DFT results

When tetragonal TiHfCN(110) surface (P4/mmm, #123) (9.0 Å slab) is calculated with DFT-PBE, the mean nearest-neighbour (NN) spacing is 2.147 Å, the slab thickness between the outermost nuclei is 6.838 Å and the minimum interatomic distance is 2.005 Å.
We ran PBE+D3(BJ) on a nanosheet of hexagonal hafnium diselenide (HfSe2) (P63/mmc, #194) (4-layer) (remark: doubtful: the gap is so narrow that the bands may be crossed or inverted) and found that its theoretical direct gap Eg,dir is 0.857 eV. Measurements on bulk HfSe2 (1T, P-3m1) find a smallest direct gap of 2.02 eV (reflectivity).
When TaGe2 (P6222) is calculated with LDA (VWN), the D(E) averaged from about 0.4 eV below to about 0.4 eV above EF is 0.339 states/eV per atom.
When a nanosheet of hexagonal boron arsenide (BAs) (P63/mmc, #194) (thickness 1 layer) is calculated with rev-vdW-DF2, the cleavage energy is 0.32 J m-2.
We ran PBE+D3(BJ) on a sheet of NbSeTe (P63mc) (1 layer) (remark: doubtful) and found that its work function Φ is 4.98 eV.
When a neutral Se monovacancy (site 2 of 3) in trigonal ordered W0.5Mo0.5S0.5Se1.5 (P3m1, #156) (supercell of 24 atoms) is calculated with GFN1-xTB (tight binding), the theoretical energy gap between occupied and unoccupied states is 0.168 eV.
When tetragonal WGeSi(100) surface (I4mm, #107) (8.1 Å slab) is calculated with DFT-PBEsol, the E_surf is 2.55 J m-2.
We ran DFT-PBE on orthorhombic Ga3Sb2P(010) surface (Imm2, #44) (6.2 Å slab) and found that its theoretical direct gap Eg,dir is 0.409 eV.
We ran DFT-PBE on cubic K2SbNbO6 (Fm-3m, #225) and found that its average high-frequency dielectric constant is 4.923, its zero-frequency electronic refractive index (directional average) is 2.219 and its ne − no is 0.000.
When AuCu3-type YSn3(111) surface (Pm-3m, #221) (13.4 Å slab) is calculated with DFT (r2SCAN), the mean nearest-neighbour (NN) spacing is 3.142 Å, the slab thickness between the outermost nuclei is 11.00 Å and the minimum interatomic distance is 3.097 Å.
We ran vdW-DF-cx on a neutral Ge monovacancy in rhombohedral ordered Ge1.5Si1.5N4 (R3, #146) (supercell of 28 atoms) and found that its total spin moment ms of the cell is 3.999 μB and its maximum spin magnetic moment on a single atom is 0.505 μB.
We ran MACE-MPA-0 (machine-learned potential) on the (010) surface of HfZrO4 (Pmmn) (3.6 Å film) and found that its E_surf is 0.84 J m-2.
When monoclinic Sb2OTe2 (C2/m, #12) is calculated with SevenNet-l3i5+D3(BJ) (machine-learned potential), the min. optical phonon freq. at Γ (imag. as negative) is -27.25 cm-1.
When rhombohedral ordered YIn0.5Al0.5O3 (R3, #146) is calculated with MACE-MPA-0 (machine-learned potential), the elastic stiffness c44 is 68.29 GPa, the maximum zone-centre phonon frequency ω_max of the modelled cell is 606.5 cm-1, the Poisson's ratio from the Hill-averaged bulk and shear moduli is 0.315, the speed of sound (longitudinal, polycrystalline) is 6.757 km/s, the vt (polycrystal) is 3.510 km/s and the elastic-constant Debye temperature TD is 500.9 K.
When As replacing S in zinc blende beryllium sulphide (F-43m, #216) (doped with 3.7% arsenic) is calculated with DFT (r2SCAN), the theoretical largest eigenvalue gap in the neighborhood of the Fermi level is 2.723 eV and the theoretical energy gap between occupied and unoccupied states is 0.000 eV. In the lab, undoped BeS (F-43m) shows a band gap of 5.5 eV.
We ran DFT-PBE on rhombohedral CrMnTe2(11-20) surface (R3m, #160) (6.6 Å slab) and found that its E_surf is 0.32 J m-2.
We ran DFT-PBEsol on trigonal In2GaAs2Sb (P3m1, #156) and found that its cell volume per atom is 28.4 Å³/atom.
When Ca2ZrTiO6 (Fm-3m) is calculated with hybrid DFT (HSE06), the theoretical band-gap energy is 4.00 eV.
When hexagonal Mg2PCl(11-20) surface (P-6m2, #187) (13.4 Å slab) is calculated with DFT (LDA), the electron affinity (EA) is 4.13 eV.
We ran PET-OMat-S (machine-learned potential) on the (010) surface of TiGeSi (Fdd2) (8.6 Å film) and found that its E_surf is 1.50 J m-2.
We ran DFT-PBE on ilmenite-type MgGeO3 (R-3) and found that its cell volume per atom is 10.1 Å³/atom. Experimentally, it has a volume of 9.67 Å³/atom (diffraction).
When Ta2Ga3 (P4/m) is calculated with PET-MAD-S 1.6 (machine-learned potential), the VRH shear modulus G is 44.23 GPa, the modulus of elasticity (Hill average) is 119.7 GPa, the elastic stiffness c11 is 195.1 GPa, the elastic stiffness c12 is 105.7 GPa, the elastic stiffness c13 is 112.3 GPa and the elastic stiffness c33 is 173.7 GPa.
When trigonal GaAlBAs3(11-20) surface (P3m1, #156) (3.8 Å slab) is calculated with HSE06@PBE, the theoretical direct gap Eg,dir is 2.364 eV.
When a neutral In-on-Au antisite (next to 3 Ag, 6 Au and 2 In) in Au3AgIn (P3m1) (30-atom cell, from the pure elements) is calculated with DFT (LDA), the E_form is -0.08 eV.